compound  space group  system  theory  result  observed
indium gallium sulfide (InGaS3)  P-3m1, No. 164  -  HSE06+D3  calculated Eg 1.69 eV  InGaS3 (P61): band gap 2.73 eV (imaging spectroscopic ellipsometry)
2H-Al3GaN4 (thickness 10 µm, doping 2e15 cm⁻³)  -  -  Band-to-band tunnelling model with HSE06 gap and PBE momentum matrix elements  log₁₀ tunnelling current density at breakdown -15.3 A/cm²  -
IrZn2Ga intermetallic  F-43m, No. 216  -  PBE  cell volume per atom 14.5 Å³ per atom  -
SnS2Cl2  P21/c  -  HSE06+D3  formation enthalpy -0.65 eV atom⁻¹  -
layer of GaInP2 0.95 micrometers thick with 3 × 10¹⁶ dopants per cubic centimeter  -  -  golden-rule ionisation rates on PBE orbitals with energies matched to HSE06  Eth for electron-initiated impact ionization 3.40 eV  -
tetragonal BaWO4  -  -  PBEsol  magnetization M 0.00 μB per atom  -
PbVO3Cl  P21/c, No. 14  nonmagnetic calculation  r2SCAN+rVV10  ρ 6.12 g/cm^3; crystal binding energy relative to isolated atoms 5.02 eV atom⁻¹  -
cesium sodium tungsten oxide (Cs3NaW2O8)  P-4, No. 81  -  r2SCAN  electronic contribution to the dielectric constant from r2SCAN 2.31  -